Simulation summary

Task: estimate the r2SCAN meta-GGA result for orthorhombic KAuO2 (potassium aurate) in Cmcm ((001) plane strained biaxially by +1.5%).
Answer: volume 20 Å³ per atom
Experimentally, unstrained KAuO2 (Pmmm) has a volume of 15.75 Å³/atom (diffraction).